Calculations on Mo₃Hf₃CN₅ in P2/m with r2SCAN+rVV10 yield an average DOS within approximately ±0.4 eV of the Fermi level of 0.370 states/eV per atom.
With PBEsol, we obtain for Hf₂WSiO₈ in Pm an average DOS within approximately ±0.4 eV of the Fermi level of 0.237 states/eV per atom.
With PBE+D3(BJ), we obtain for Mo₂WTiSe₆Te₂ in Cm ((100)-plane biaxial strain: -1%) an average DOS within approximately ±0.4 eV of the Fermi level of 0.381 states/eV per atom, a strain energy of 2.411 meV atom⁻¹ and a half-trace of the in-plane stress tensor (compression negative) of -1.745 GPa.
Calculations on Pd5CuSn6 in P-3m1 (on the lattice of Au5CuSn6) with LDA yield an average DOS within approximately ±0.4 eV of the Fermi level of 0.481 states/eV per atom.
Calculations on Al₄In₂N₅P in P3m1 ((0001) plane strained biaxially by +1%, remaining dimensions unchanged) with PBE yield an average DOS within approximately ±0.4 eV of the Fermi level of 0.042 states/eV per atom.
When AgNiO2 (2H delafossite, charge-ordered tripled cell, P6322) is measured, the ordered moment is 1.552 μB (for Ni, 4 K, neutron powder diffraction). Calculations on silver nickelate (AgNiO₂) in Cmcm with PBE yield an average DOS within approximately ±0.4 eV of the Fermi level of 0.491 states/eV per atom and a largest atomic spin magnetic moment of 0.679 Bohr magnetons.
Calculations on Al₅C₃As in P6₃mc with PBEsol yield an average DOS within approximately ±0.4 eV of the Fermi level of 0.106 states/eV per atom.
Calculations on MnCdTe₂ in C2/m with LDA yield an average DOS within approximately ±0.4 eV of the Fermi level of 0.357 states/eV per atom and a largest atomic spin magnetic moment of 4.478 Bohr magnetons.
Calculations on δ-MoN in P63mc (-2% biaxial strain in the (0001) plane) with PBE yield an average DOS within approximately ±0.4 eV of the Fermi level of 0.428 states/eV per atom.
With r2SCAN, we obtain for Nb₄Ta₃N₇ in C2/m (at 1.5 GPa) an average DOS within approximately ±0.4 eV of the Fermi level of 0.368 states/eV per atom.
With optB88-vdW, we obtain for CoIr in R3̄m (uniaxial strain ε = -2.4% along [0001]) an average DOS within approximately ±0.4 eV of the Fermi level of 1.298 states/eV per atom and a largest atomic spin magnetic moment of 1.304 Bohr magnetons.
Calculations on ordered Na₀.₅Li₀.₅Ge in C2 with PBE yield an average DOS within approximately ±0.4 eV of the Fermi level of 0.330 states/eV per atom.
Calculations on Al₈Cu₄AgIr₃ in Cm ((100)-plane biaxial strain: +0.5%) with PBE yield an average DOS within approximately ±0.4 eV of the Fermi level of 0.314 states/eV per atom, a strain energy of 0.563 meV atom⁻¹ and a half-trace of the in-plane stress tensor (compression negative) of 1.200 GPa.
Calculations on Ruddlesden–Popper V₂Sr₃O₇ in I4/mmm (uniaxial strain ε = -2% along [001]) with rSCAN yield an average DOS within approximately ±0.4 eV of the Fermi level of 0.312 states/eV per atom.
With LDA, we obtain for MgCo6Ge6 in P6/mmm (-1% biaxial strain in the (10-10) plane) an average DOS within approximately ±0.4 eV of the Fermi level of 0.604 states/eV per atom.
Calculations on NbZr₂HfO₈ in Pmm2 ([100] axis strained by +3%, remaining dimensions unchanged) with SCAN (remark: doubtful) yield an average DOS within approximately ±0.4 eV of the Fermi level of 0.251 states/eV per atom.
With PBEsol, we obtain for FeNb₄S₈ in F4̄3m an average DOS within approximately ±0.4 eV of the Fermi level of 0.699 states/eV per atom, a spin polarization near E_F of -45.23 % and a largest atomic spin magnetic moment of 3.199 Bohr magnetons.
With PBEsol, we obtain for PbLa₂Li₂Si₂ in Cmc2₁ (in the Li₂La₂Si₂Ge lattice) an average DOS within approximately ±0.4 eV of the Fermi level of 0.242 states/eV per atom.
With PBEsol, we obtain for ordered NiGe₀.₁₂₅Si₀.₈₇₅ in Cm ((001)-plane biaxial strain: +0.8%) an average DOS within approximately ±0.4 eV of the Fermi level of 0.291 states/eV per atom and a half-trace of the in-plane stress tensor (compression negative) of 1.852 GPa.
Calculations on silicon (Si) in C2/m (at 10 GPa) with LDA yield an average DOS within approximately ±0.4 eV of the Fermi level of 0.359 states/eV per atom.
Calculations on WMoSi2C4 in P3m1 (P3m1 order with 20% unlike pairs) with WC yield an average DOS within approximately ±0.4 eV of the Fermi level of 0.379 states/eV per atom.
With PBE, we obtain for Pt₄WNb₃Si₄ in Pm an average DOS within approximately ±0.4 eV of the Fermi level of 0.563 states/eV per atom.
Calculations on MgP₂H₈ in P3̄m1 with rev-vdW-DF2 yield an average DOS within approximately ±0.4 eV of the Fermi level of 0.273 states/eV per atom.
Calculations on W2MoN3 in P3m1 with rVV10 yield an average DOS within approximately ±0.4 eV of the Fermi level of 0.717 states/eV per atom.
Calculations on CoPt4Al7 in P2/m (at 4 GPa) with PBE yield an average DOS within approximately ±0.4 eV of the Fermi level of 0.440 states/eV per atom.
With PBE, we obtain for TaSiC₂ in P3m1 ((0001)-plane biaxial strain: +0.5%) an average DOS within approximately ±0.4 eV of the Fermi level of 0.336 states/eV per atom, a strain energy of 0.717 meV atom⁻¹ and a half-trace of the in-plane stress tensor (compression negative) of 1.997 GPa.
With PBE, we obtain for Ta2NbC3 in C2/m (+1.6% uniaxial strain along [001]) an average DOS within approximately ±0.4 eV of the Fermi level of 0.337 states/eV per atom, a strain energy of 4.062 meV atom⁻¹ and a tension-positive uniaxial stress of 7.676 GPa.
Calculations on β-silver telluride in P2₁/c ((001)-plane biaxial strain: -0.75%) with PBEsol yield an average DOS within approximately ±0.4 eV of the Fermi level of 0.140 states/eV per atom, a strain energy of 0.652 meV atom⁻¹ and a half-trace of the in-plane stress tensor (compression negative) of -0.643 GPa.
Calculations on TiZrHfN₃ in C2/m with TPSS yield an average DOS within approximately ±0.4 eV of the Fermi level of 0.317 states/eV per atom.
With PBE, we obtain for Zr₃CN₂ in C2/m (C2/m configuration, 50% heteroatomic pairs) an average DOS within approximately ±0.4 eV of the Fermi level of 0.295 states/eV per atom and an energy per atom referenced to the C2/m-ordered phase with 44% unlike pairs of 0.696 meV atom⁻¹.
With PBEsol, we obtain for CuNiSe2 in P3m1 (+2% biaxial strain in the (0001) plane, other dimensions held) an average DOS within approximately ±0.4 eV of the Fermi level of 0.578 states/eV per atom, a strain energy of 8.896 meV atom⁻¹ and a half-trace of the in-plane stress tensor (compression negative) of 3.925 GPa.
With PBE, we obtain for AlSc₄YN₆ in P4mm ((001)-plane biaxial strain: +2%) (remark: doubtful: the average over energy may be far from the value at the Fermi level itself, and can even change the other way) an average DOS within approximately ±0.4 eV of the Fermi level of 0.030 states/eV per atom.